Computed values

InCdPS [R3m, no. 160] | r2SCAN | theoretical band-gap energy 1.1 eV
SnCu4Mg [F-43m, no. 216] | r²SCAN, for the best-conducting or the mean polarisation (remark: above a zero of ε1 at 0.58 eV that is too damped to count) | lowest plasmon resonance energy (max-conductivity or avg. polarization) 13.33 eV
α-GaGeTe (0001) surface | r²SCAN+D4 | γ_surf 0.1 J/m^2
Y4BiTe3 [Pm-3m] | a calculation of the electrons' pair interaction (RPA screening on LDA's bands, with Morel-Anderson retardation) | μ* (ħω_ph = 25 meV) 0.10
Ho3N2Se [P63/mmc, no. 194] | r2SCAN (remark: 4f levels left out) | theoretical band-gap energy 0.0 eV
Mo2Ti3Si3 [Amm2, no. 38], no spin | r2SCAN | density 5.91 g/cm^3 | cohesive energy 5.54 eV per atom | density of states at the Fermi level 0.725 per eV per atom
Sc7Si2Te2 [Imm2, no. 44] | PBEsol | full-QHA α_V/3 at 300 K (PBEsol) 12.2 ×10⁻⁶ K⁻¹ | fraction of the positive expansion contribution compensated by NTE modes (mode Grüneisen parameter γ_i < 0) at 300 K, calculated with PBEsol 0.00 %
Bi3Pt2Ca3 [Cmcm, no. 63] | r²SCAN+rVV10 | bulk modulus B_0 65 GPa
Zr3La5N8 [R-3m, no. 166] | r2SCAN | phonon-limited resistivity at 300 K along the most conductive direction (r2SCAN, with any spin-orbit correction) 36.77 μΩ-cm
Hf2CBi [P63/mmc, no. 194] | the Boltzmann equation for a metal (r²SCAN, scaled by Ziman's formula, with PBEsol's spin-orbit correction) | Ziman resistivity ρ_e-ph at T = 77 K (r²SCAN plus SOC correction, if any) 4.29 μΩ-cm
Tl3Tb5 (321) surface [I4/mcm, no. 140] | r2SCAN | work function Φ 3.5 eV
GaDyO3 [Pnma, no. 62] | HSE06 (remark: 4f levels left out) | theoretical band-gap energy 5.7 eV
Be2ZnS3 [Cc, no. 9] | r2SCAN | net magnetization 0.0 μ_B/atom
Ta2ZrC3 [Immm, no. 71] | r2SCAN | density 11.60 g/cm^3 | energy relative to competing phases 11 meV atom⁻¹ | cohesive energy 8.22 eV per atom | density of states at the Fermi level 0.27 per eV per atom
HoRh2Ge2 [I4/mmm] | r2SCAN | bulk modulus B_0 149 GPa
HfLaSbO6 [P312, no. 149] | DD-r²SCANH with spin-orbit coupling | difference between the lowest direct and fundamental band gaps (E_dir − E_g) in DD-r2SCANH 0.02 eV
CdMg2Te3 [Cc, no. 9] | Boltzmann equation in r²SCAN+rVV10 | max-to-min anisotropy ratio of the phonon thermal conductivity at 300 K from r²SCAN BTE calculations 1.11 | minimum over directions of the lattice thermal conductivity κ_l at 300 K from r2SCAN Boltzmann transport 4.32 W/m-K | average frequency-normalised phonon linewidth at 300 K (Boltzmann transport, r2SCAN) 1.21 % | mean phonon thermal conductivity κ_ph at 300 K calculated using r2SCAN with van der Waals corrections 4.5 W/m-K
β-Si3N4 | HSE06 | theoretical minimum direct energy gap 6.03 eV | density 3.21 g/cm^3 | energy relative to competing phases -511 meV atom⁻¹ [observed: density 3200 kg/m³ (β); Si3N4 (cubic spinel, Fd-3m): band gap 4.8 eV (powder, soft X-ray absorption and emission spectroscopy)]
Pd3Al2 [I4/mmm] | r2SCAN | volume per atom 14 Å3/atom
RhAu7 [Fm-3m] | r2SCAN | density 18.07 g/cm^3 | energy relative to competing phases 71 meV atom⁻¹ | cohesive energy 3.60 eV per atom | density of states at the Fermi level 0.59 per eV per atom
ordered GeTe0.75Se0.25 [R3m, no. 160] | r²SCAN+rVV10 | density 5.92 g/cm^3 | energy relative to competing phases 47 meV atom⁻¹ | cohesive energy 3.37 eV per atom
OsZr5 [C2/m, no. 12] | r2SCAN | volume per atom 21 Å3/atom
Hf2Se [Pnnm] | r²SCAN, from the optical spectrum | conduction-electron plasma energy 2.70 eV
ThNdSb2 [I41/amd, no. 141] | r²SCAN with the coupling to phonons | r2SCAN Sommerfeld coefficient 5.24 mJ/(mol K²)